Calculated properties

When a neutral Mg vacancy in MgSiN2 [P3m1] (36-atom cell) is calculated with DFT (PBEsol), the mean outward displacement of first-shell atoms from the defect site is -0.048 Å and the max. displacement of host atoms is 0.144 Å.
When the (010) surface of Si3GeSn2 [Imm2] (8.3 Å film, hydrogen-capped) is calculated with DFT (PBEsol), the distance between the slab's top and bottom atomic planes, not counting H is 6.276 Å and the minimum pair distance r_min (H atoms omitted) is 2.384 Å.
We ran DFT (PBEsol) on Ta2WMo2 [Fmmm] and found that its unit-cell parameter a is 3.166 Å, its cell parameter along the b axis is 4.565 Å, its lattice parameter c is 22.43 Å, its ρ is 15.11 g cm⁻³, its mean nearest-neighbour distance is 2.711 Å and its shortest nearest-neighbor distance is 2.684 Å.
We ran DFT (PBEsol) on rutile MoO2 and found that its unit-cell parameter a is 4.620 Å, its lattice parameter c is 3.162 Å, its ρ is 6.296 g cm⁻³, its mean nearest-neighbour distance is 1.992 Å and its shortest nearest-neighbor distance is 1.992 Å. In the lab, MoO2 (P42/mnm) shows a = 4.847, c = 2.814 Å (diffraction). In the lab, MoO2 (monoclinic, P21/c) shows a density of 6.44 g/cm³.
We ran PBE+D3(BJ) on SbSBr [Pnma, No. 62] and found that its unit-cell parameter a is 8.180 Å, its cell parameter along the b axis is 3.930 Å and its lattice parameter c is 9.724 Å. When it is measured, a = 8.2, b = 3.95, c = 9.7 Å (diffraction, on the paper's own axes).
When PtNiGeSi [P2_1, No. 4] is calculated with DFT (PBE), the unit-cell parameter a is 4.946 Å, the cell parameter along the b axis is 4.601 Å, the lattice parameter c is 5.147 Å, the ρ is 10.21 g cm⁻³, the mean nearest-neighbour distance is 2.425 Å and the β angle of the conventional unit cell is 99.95 degrees.
We ran PET-OMAD-S (machine-learned potential) on rock-salt HfC [Fm-3m] and found that its E_form is -1.01 eV atom⁻¹. Measurements on it find a formation enthalpy of -208 kJ/mol (fcc metal sublattice, 298 K).
We ran DFT (PBEsol) on a (11-20)-oriented surface of MnCu [R-3m, No. 166] (9.0 Å slab) (remark: not the ground state; doubtful: it includes the strain energy of another functional's geometry) and found that its specific surface energy is 2.13 J/m^2.